WGe2 (space group I4/mmm) | PET-OMat-S (machine-learned potential) | formation energy 0.07 eV atom⁻¹
InPt6Si (space group P4/mmm) | GGA-PBEsol (remark: without LO-TO splitting) | highest-frequency Γ mode without LO–TO splitting 210 1/cm
gahnite (Al2ZnO4), under biaxial strain of -3% in the (110) plane | r²SCAN | atomic volume 9.1 Å³/atom; vs lab value: unstrained Al2ZnO4 (Fd-3m): volume = 9.44 Å³/atom (diffraction)
Ti3W5 (space group P-4m2) | r²SCAN | mass density 13.66 g/cc | mean nearest-neighbour (NN) spacing 2.595 Å | a-axis length 5.065 Å | lattice constant c 5.035 Å | mean radius of the first coordination shell around the titanium site 2.868 Å
Nb3HfCN2 (space group Imm2) | GGA-PBEsol (remark: without LO-TO splitting) | highest-frequency Γ mode without LO–TO splitting 665 1/cm
ZnHgBeTe3 (space group Imm2) | HSE | atomic volume 28.6 Å³/atom
FeMn2Ti3 (space group P4/mmm), under biaxial strain of -3% in the (001) plane | PET-OMat-S (machine-learned potential) (remark: without LO-TO splitting) | highest-frequency Γ mode without LO–TO splitting 322 1/cm
Ta2W (space group P4/nmm) | r²SCAN | density of electronic states g(E) within roughly 0.2 eV on either side of the Fermi level 0.816 states/eV per atom
In2Si2S3O3 (space group P1), +2% uniaxial strain along [001] | rev-vdW-DF2 | theoretical lowest direct band-gap energy E_dir 1.832 eV
Mn2MgO3 (space group C2/m) | DD-r²SCANH | net spin moment 0.00 Bohr magnetons per atom
L12 SnPd3, under biaxial strain of +1.2% in the (001) plane | GGA-PBEsol | total energy per atom referenced to zero strain 2.273 meV atom⁻¹ | average in-plane stress (tensile positive) 2.230 GPa
Ga3In2Sb3As2 (space group R3m) | N12-SX | theoretical band gap Eg 0.00 eV
LuCsS2O8 (space group P-3m1) | GGA-PBEsol (remark: doubtful: two programs disagree under PBEsol) | lowest zone-center optical phonon frequency (negative if imaginary) -56.58 1/cm
cubic YbCsCl3 | M06-SX | atomic volume 30.9 Å³/atom
TiRhAl2 (space group P4mm) | GGA-PBEsol (remark: without LO-TO splitting) | highest-frequency Γ mode without LO–TO splitting 340 1/cm
GaIn5P4Sb2 (space group C222) | MS2 (remark: doubtful: the gap is so narrow that the bands may be inverted) | hole conductivity effective mass (directional harmonic mean) 0.081 m₀
Na2K2SSe (space group P4mm) | B1WC | theoretical band gap Eg 3.20 eV
MgCaLi2Br5Cl (space group P1) | optB88-vdW | atomic volume 25.5 Å³/atom
Sc2PBi (space group P63/mmc), at 1 GPa | HISS (remark: without LO-TO splitting) | highest-frequency Γ mode without LO–TO splitting 307 1/cm
Sc2C (space group P-3m1), under biaxial strain of +1% in the (0001) plane | r²SCAN | theoretical band gap Eg 0.00 eV
Cd2Cs2SSe2 (space group C2/m), under biaxial strain of +1% in the (100) plane | HSE | theoretical band gap Eg 2.30 eV
HgAgCuGeS3Te (space group P1) | rVV10 (remark: doubtful: it includes the strain energy of another functional's geometry) | formation energy referenced to the Cm phases of Ag2HgGeS3Te and Cu2HgGeS3Te -2.256 meV atom⁻¹
In2CdZnLi2Se6 (space group P1) | r²SCAN | formation energy -0.96 eV atom⁻¹
ordered Cd0.2Zn0.8Te (space group R3m) | Stillinger-Weber (force field) (remark: without LO-TO splitting) | highest-frequency Γ mode without LO–TO splitting 275 1/cm